DFT results

With r²SCAN, we obtain for zincblende MgTe a V/N of 33.8 Å3/atom. In experiments on MgTe (P63mc), the volume is 32.42 Å³/atom (diffraction).
With r²SCAN+D4+SOC, we obtain for orthorhombic AlAg4 [Cmmm] a V/N of 18.0 Å3/atom.